DFT results

Ta₆Fe₈Ni₈Ge₇ (space group Fm3̄m, no. 225); DFT (PBE); volume: 13 Å³ per atom
Ni₃Sn₂Sb₂ (space group C2/m, no. 12), +2% biaxial strain in the (100) plane; PET-OMAD-S (machine-learned potential); volume: 18 Å³ per atom
VWSi₄ (space group C2/m, no. 12), +1% biaxial strain in the (001) plane; DFT (PBE); volume: 13 Å³ per atom
rock-salt GeS (space group Fm3̄m, no. 225); DFT (PBEsol); volume: 19 Å³ per atom; vs measured: GeS (Pnma): volume = 20.48 Å³/atom (diffraction)
RhPt (space group R-3m), -1.6% biaxial strain in the (0001) plane; DFT (PBEsol); volume: 14 Å³ per atom
TaNbN2 (space group P3m1); r2SCAN meta-GGA; volume: 11 Å³ per atom
CaSrSn₂O₆ (space group P4/mmm, no. 123); DFT (PBE); volume: 14 Å³ per atom
rock-salt ZrN; DFT-LDA; volume: 12 Å³ per atom; vs measured: volume = 11.99 Å³/atom (diffraction)